Q: What does r²SCAN give for N_{O} (site 1 of 2) in LuIn2GaO6 (space group R3, #146) (1 of 24 replaced)?
A: The net spin magnetization integrated over the cell is 1 μ_B and the largest atomic spin magnetic moment is 0.644 μ_B.

Task: estimate the PBE+D3(BJ) result for HfTiSe4 (space group C2/m, #12).
Answer: avg. interlayer spacing 5.971 Å

Task: estimate the PBEsol result for a (11-20)-oriented Cd2AsCl surface (space group P3m1, #156) (t_film = 4.4 Å).
Answer: mean nearest-neighbour (NN) spacing 2.526 Å, geometric slab thickness excluding atomic radii 3.338 Å and min. internuclear distance 2.500 Å

Task: estimate the PBE+D3(BJ) result for a sheet of SbNbS4 (space group P2/m) (1 layer).
Answer: mean nearest-neighbour (NN) spacing 2.496 Å, thickness d from the bottommost to the topmost atom 2.922 Å, lattice parameter along the a axis 3.562 Å and b 6.489 Å

Task: estimate the MACE-MPA-0 (machine-learned potential) result for Li2PNO6 (space group R32).
Answer: formation energy per atom -1.63 eV atom⁻¹

Task: estimate the r²SCAN result for Ti2NbCo4Al5 (space group Pm, #6).
Answer: formation energy per atom -0.26 eV atom⁻¹

Q: What does PBE give for neutral C_{i} in NaMg4Sc (space group F-43m, #216) (24-site supercell, all Δμ = 0 relative to the elemental phases) (remark: doubtful: it includes the strain energy of another functional's geometry)?
A: The defect formation enthalpy ΔH_f is 0.88 eV.

Task: estimate the PBEsol result for a (010)-oriented Ta3CN2 surface (space group Amm2, #38) (t_film = 4.5 Å).
Answer: work function 4.65 eV

Task: estimate the PBEsol result for neutral Se_{Sb} (6-fold site) in a sheet of Sb2Se3 (30 atoms per supercell).
Answer: work function 4.39 eV

Task: estimate the BLYP result for the (100) surface of Co2NiSi6 (space group Immm) (7.6 Å film).
Answer: work function 4.50 eV

Task: estimate the PBE result for a (11-20)-oriented In3P2As surface (space group P3m1, #156) (t_film = 6.4 Å).
Answer: surface formation energy 0.57 J m⁻²

Task: estimate the PBE result for a (001)-oriented CoB surface (space group Pnma, #62) (t_film = 5.8 Å).
Answer: calculated electronic band gap 0.00 eV
Experiment gives bulk CoB (Pnma) a band gap of 0 eV (a metal, no gap).

Task: estimate the PBE result for a (110)-oriented Pb2SSe surface (space group P4/mmm, #123) (t_film = 12.0 Å).
Answer: ionization potential 4.25 eV

Task: estimate the EAM (force field) result for FePdNi2 (space group I4/mmm, #139).
Answer: lowest ω_opt(Γ) (< 0 if imaginary) 147.2 cm⁻¹

Task: estimate the PBE0 result for SnSi5C6 (space group P3m1, #156).
Answer: calculated widest gap in the density of states around E_F 2.331 eV and calculated HOMO-LUMO gap 2.331 eV

Q: What does PBE give for a (001)-oriented Mn2SiGe surface (space group P21, #4) (t_film = 9.2 Å)?
A: The total magnetic moment per atom is 0.86 μB per atom.

Task: estimate the PBE result for O_{C} in Nb4C2PS (space group P-6m2, #187) (+2.4% biaxial strain in the (0001) plane, 1/8 doping).
Answer: ΔE_sub -0.98 eV

Q: What does LDA give for Sb substituting for S in a sheet of GeS (12.5% Sb)?
A: The work function is 4.89 eV.

Task: estimate the PBE+D3(BJ) result for a nanosheet of HfZrN2Cl2 (space group C2/m, #12) (thickness 1 layer).
Answer: conduction-band effective mass 0.61 m0

Task: estimate the HSE06 result for Cu2AlGaO4 (space group P-3m1, #164).
Answer: calculated electronic band gap 2.72 eV
Experiment gives CuAl0.5Ga0.5O2 (alloy, R-3m) a band gap of 2.84 eV (optical absorption).

Task: estimate the r²SCAN result for ScTaO4 (space group C2/c, #15).
Answer: formation energy per atom -3.43 eV atom⁻¹

Task: estimate the PBE result for O_{N} (site 4 of 4) in α-Si3N4 (1 of 16 replaced) (remark: doubtful: it includes the strain energy of another functional's geometry).
Answer: ΔE_sub 1.23 eV

Q: What does LDA give for Cl_{N} in TiN (space group I4/mmm, #139) (-1% biaxial strain in the (001) plane, 1/16 doping)?
A: The density of electronic states g(E) within roughly 0.4 eV on either side of the Fermi level is 0.384 states/eV per atom.

Q: What does PET-OMAD-S (machine-learned potential) give for Ta2WMo2 (space group Fmmm, #69)?
A: The bulk modulus K is 229 GPa.

Task: estimate the AM05 result for the (100) surface of HfTiSi2 (space group Pmn21) (7.4 Å film).
Answer: calculated electronic band gap 0.00 eV

Task: estimate the PBEsol result for Mo_{Ti} in TiNbRu2 (space group Fm-3m, #225) (12.5% Mo substitution).
Answer: net spin magnetization integrated over the cell 0.005 μ_B and largest atomic spin magnetic moment 0.001 μ_B

Task: estimate the PBE0@PBE result for MgZnO2 (space group R-3m, #166).
Answer: calculated minimum vertical band gap 5.580 eV
Measurements on MgZnO2 (alloy, P63mc) find a band gap of 4.5 eV (film).

Task: estimate the PBE result for a (0001)-oriented TiTa2 surface (space group P-3m1, #164) (t_film = 11.3 Å).
Answer: density of electronic states g(E) within roughly 0.2 eV on either side of the Fermi level 1.554 states/eV per atom

Task: estimate the PBE result for I_{S} in Li2Mg3As2S (space group P4/mmm, #123) (1 of 4 replaced).
Answer: density of electronic states g(E) within roughly 0.4 eV on either side of the Fermi level 0.161 states/eV per atom

Q: What does PBE give for Li4GeO4 (space group Cmcm, #63)?
A: The lattice parameter along the a axis is 7.857 Å, the b is 7.397 Å, the unit cell dimension c is 6.111 Å, the crystallographic density D_x is 3.074 g/cm3, the mean nearest-neighbour (NN) spacing is 1.862 Å and the average distance from O to its 5 nearest neighbors is 1.951 Å.
When Li4GeO4 (Cmcm) is measured, a = 7.76, b = 7.36, c = 6.05 Å (diffraction, on the paper's own axes).

Q: What does SCAN give for neutral Al_{Rh} in Rh3Al (space group P63/mmc, #194) (24-site supercell, μ_Rh at the Rh-rich limit) (remark: doubtful: it includes the strain energy of another functional's geometry)?
A: The defect formation enthalpy ΔH_f is 0.69 eV.

Task: estimate the PBEsol result for O_{N} (site 2 of 2) in Nb4CN2 (space group I-4m2, #119) (1 of 10 replaced).
Answer: lattice parameter along the a axis 4.381 Å, unit cell dimension c 8.682 Å, avg. dopant–NN distance (6 neighbors) 2.232 Å and lattice volume change on a per-atom basis -0.066 %